We ran r2SCAN on Ru5Rh7 (R-3m) and found that its density ρ is 12.43 g/cm3, its ΔE vs. competing phases is 21 meV/atom, its cohesive energy Ec is 5.78 eV/atom and its density of states at the Fermi energy is 1.09 per eV per atom.

When Mg2PtCu3 (R-3m) is calculated with r2SCAN, the net magnetic moment μ is 0.0 μB per atom.

When Zr2Au2N (zirconium gold nitride) (#166) is calculated with r2SCAN, the volume is 17 A^3/atom.

We ran r2SCAN+rVV10 on FeW4(N3)23NBr (#1) and found that its shear elastic modulus is 5 GPa and its elastic modulus (E) is 13 GPa.

When La2PF2 (#164) is calculated with PBEsol, the volume is 20 A^3/atom.

We ran PBEsol on AlTa3N4 (aluminum tantalum nitride) (#194) and found that its calculated bandgap is 0.0 eV.

We ran r2SCAN on Mg5Rh2Pd (Immm) and found that its calculated bandgap is 0.0 eV.

When Ti5Ag4 (P4/nmm) is calculated with r2SCAN, the net magnetic moment μ is 0.0 μB per atom.

When La3RhC4 (lanthanum rhodium carbide) (#12) is calculated with r2SCAN, the shear elastic modulus is 31 GPa and the elastic modulus (E) is 83 GPa.

When GdSn2V8SbO28 (P-1) is calculated with r2SCAN, the volume is 17 A^3/atom.

We ran r2SCAN on Ta5WCrC5 (tantalum tungsten chromium carbide) (#65) and found that its compression modulus is 295 GPa.

When InSn4Sb (indium tin antimonide) (#156) is calculated with PBEsol, the net magnetic moment μ is 0.0 μB per atom.

We ran r2SCAN on Rb3Pd9Ge4Si2 (#74) and found that its net magnetic moment μ is 0.0 μB per atom.

When YB3O6 (P21/c) is calculated with r2SCAN, the net magnetic moment μ is 0.0 μB per atom.

When VCoB (vanadium cobalt boride) (#62) is calculated with PBEsol, the heat of formation is -0.6 eV/atom.

We ran r2SCAN on the (001) surface of NaBa24N8F23 (Cm) (remark: may be polar) and found that its specific surface energy is 0.3 J/m^2.

When TiSi2O6 (#96) is calculated with HSE06, the calculated bandgap is 6.3 eV.

We ran r2SCAN on BaCu2GeS4 (#152) and found that its density ρ is 4.46 g/cm3, its ΔE vs. competing phases is -3 meV/atom and its cohesive energy Ec is 4.15 eV/atom. Experimentally, BaCu2GeS4 (trigonal) has a density of 4.43 g/cm³ (calculated from X-ray cell).

We ran r2SCAN on the (114) surface of Ni4Pd2In2N (nickel palladium indium nitride) (#139) (no spin) and found that its specific surface energy is 1.4 J/m^2.

When RbSr2Th2Ti4VO16 (#14) is calculated with r2SCAN, the max. atomic moment is 1.26 μ_B, the Js is 0.00 T and the magnetic energy difference ΔE = E_other − EFM (lowest-energy other order) is -37 meV per magnetic atom.

We ran r2SCAN on MnGe (manganese germanide) (#198) and found that its compression modulus is 78 GPa. In the lab, it shows a bulk modulus of 106 GPa (cubic B20, powder, neutron diffraction under pressure).

When CaSc2SiS2 (#63) is calculated with r2SCAN, the density ρ is 3.16 g/cm3, the ΔE vs. competing phases is 37 meV/atom, the cohesive energy Ec is 5.24 eV/atom and the density of states at the Fermi energy is 0.31 per eV per atom.

We ran r2SCAN+rVV10 on Au8WTcSb6F48 (#2) and found that its density ρ is 6.15 g/cm3, its ΔE vs. competing phases is 91 meV/atom and its cohesive energy Ec is 3.63 eV/atom.

When KB5C (#99) is calculated with HSE06, the calculated smallest direct band-gap energy Eg,dir is 1.69 eV.

When Ba2Sr2Cu2MgScO5TeSeF(001) surface (#129) is calculated with HSE06, as a correction to r2SCAN+rVV10, the IP (HSE06) is 2.37 eV and the E_vac − E_CBM (HSE06, most stable face) is -0.14 eV.

We ran r2SCAN on Ag2Hg2SiSeS4 (#4) (no spin) and found that its calculated smallest direct band-gap energy Eg,dir is 1.20 eV.

When Ta6Ga2Ge9As (#5) is calculated with LDA, the heat of formation is -0.3 eV/atom.

When HgIn4Ge4Si5As6 (Cc) is calculated with DD-r2SCANH with spin-orbit coupling, the calculated bandgap is 0.8 eV.

We ran HSE06 on Na2HfMoO6 (sodium hafnium molybdenum oxide) (#163) and found that its calculated smallest direct band-gap energy Eg,dir is 4.21 eV.

When TaO2F (#187) is calculated with r2SCAN, the density ρ is 5.91 g/cm3 and the cohesive energy Ec is 6.86 eV/atom.

When WN2 (P-6m2) is calculated with r2SCAN, the volume is 10 A^3/atom. Experiment gives WN2 (R-3m) a volume of 13.18 Å³/atom (diffraction).

We ran r2SCAN+rVV10 on Na3Al14Ge2 (sodium aluminum germanide) (#139) and found that its volume is 18 A^3/atom.